Calculated properties

| crystal | symmetry | case | method | remark | result | experiment |
|---|---|---|---|---|---|---|
| MgSnO3 | R32 | - | PBEsol | without LO-TO splitting | highest optical phonon frequency at Γ 636 cm⁻¹ | - |
| Ir2CoNi | I-4m2 | - | PET-OMat-S (machine-learned potential) | - | formation energy from the elements 0.0 eV atom⁻¹ | - |
| ScAgSe2 | R3m, rhombohedral | - | HSE06 | - | formation energy from the elements -1.3 eV atom⁻¹ | - |
| Zr2VRh | P4/mmm | on the lattice of Ta2VRh | PBEsol | - | calculated E_gap 0.0 eV | - |
| SrMg3Cd2 | P6/mmm, hexagonal | - | r2SCAN | - | intrinsic resistivity at 300 K 16 micro-ohm cm | - |
| CaMg5Bi4 | P-3m1, trigonal | - | HSE06 | - | calculated minimum direct band gap 0.632 eV | - |
| YNi2GeP | I4mm, tetragonal | - | rSCAN | doubtful: it includes the strain energy of another functional's geometry | formation energy from the elements -0.9 eV atom⁻¹ | - |
| Al3PAs2 | I-4m2, tetragonal | biaxial ε∥ = -0.8%, (110) plane | PBEsol | - | strain energy Es 1.051 meV/atom; average in-plane stress (tensile positive) -0.928 GPa | - |
| AgMnInS3 | P1, triclinic | - | PBEsol | - | conduction-band effective mass 0.20 m_0 | - |
| Hf3TiRh2 | P4mm | - | HSE06 | - | V/N 18 Å³ per atom | - |
| Ga4NSb2As | I-42m, tetragonal | - | r2SCAN | - | calculated E_gap 0.0 eV | - |
| Ti2In | P63/mmc, hexagonal | - | r2SCAN | - | intrinsic resistivity at 300 K 78 micro-ohm cm | - |
| HgSnBi2 | I-42d, tetragonal | - | PET-OMAD-S (machine-learned potential) | - | V/N 38 Å³ per atom | - |
| Sc4In3N7 | R-3m, rhombohedral | - | r2SCAN | without LO-TO splitting | highest optical phonon frequency at Γ 650 cm⁻¹ | - |
| SrLaPt2Zn2 | P-3m1, trigonal | - | PBEsol | - | bulk modulus K 72 GPa | - |
| CaYPt2 | C2, monoclinic | - | LDA | - | D(E) averaged from about 0.4 eV below to about 0.4 eV above EF 0.454 states/eV per atom | - |
| TaNb2Pd6Al3 | Cmmm, orthorhombic | - | r2SCAN | - | calculated E_gap 0.0 eV | - |
| MgZr3N | Pmmm, orthorhombic | - | MACE-MPA-0 (machine-learned potential) | - | formation energy from the elements -0.7 eV atom⁻¹ | - |
| SnGeO4 | I41md, tetragonal | - | r2SCAN+D3(BJ) | - | average high-frequency dielectric constant 4.137; polarization-averaged long-wavelength refractive index 2.034 | - |
| PbGe5Si2 | Pmm2, orthorhombic | - | PET-OMAD-S (machine-learned potential) | - | formation energy from the elements 0.1 eV atom⁻¹ | - |
| MgZn4S3Te2 | I-4m2, tetragonal | - | PBEsol | - | formation energy from the elements -0.7 eV atom⁻¹ | - |
| arsenopyrite-type iridium pernitride | - | - | LDA | - | lowest Γ-point phonon frequency excluding acoustic modes (imaginary reported as negative) 182.8 cm⁻¹ | - |
| In2B2N2SbAs | Cm, monoclinic | - | r2SCAN | - | D(E) averaged from about 0.2 eV below to about 0.2 eV above EF 0.091 states/eV per atom | - |
| VS | P-6m2 | - | PBEsol | - | D(E) averaged from about 0.2 eV below to about 0.2 eV above EF 0.717 states/eV per atom; ⟨vF⟩ 3.629 10⁵ m/s; direction-averaged Drude plasma frequency 4.726 eV; intraband plasma frequency ωp (E ∥ ab) 4.274 eV; ωp ∥ c 5.519 eV; bulk resistivity × MFP, directional mean 9.061 10⁻¹⁶ Ω m² | - |
| NbW2Au3 | P4/mmm, tetragonal | using the NbW2Ir3 cell parameters | r2SCAN | doubtful | ωp ∥ c 4.997 eV; c-axis resistivity–mean free path product 15.92 10⁻¹⁶ Ω m² | - |
| CsBeAs | P63/mmc, hexagonal | - | HSE06 | - | calculated E_gap 1.0 eV | - |
| BiSnSbTe4 | R3m, rhombohedral | - | optB88-vdW | doubtful: it includes the strain energy of another functional's geometry | formation energy from the elements -0.2 eV atom⁻¹ | - |
| SnSiC | P-3m1, trigonal | -3% axial strain in the [1-100] direction | revTPSS | - | D(E) averaged from about 0.2 eV below to about 0.2 eV above EF 0.141 states/eV per atom | - |
| K2HgTe | Fm-3m, cubic | - | HSE06 | - | calculated minimum direct band gap 2.359 eV | - |
| InGaAlBAs2N2 | P1, triclinic | - | PBEsol | - | V/N 15 Å³ per atom | - |
| V2Pt3Pd | Pmm2 | - | OFR2 | - | D(E) averaged from about 0.4 eV below to about 0.4 eV above EF 0.720 states/eV per atom | - |
| AlAs (aluminum arsenide) | - | - | LDA | - | V/N 22 Å³ per atom | volume = 22.67 Å³/atom (diffraction) |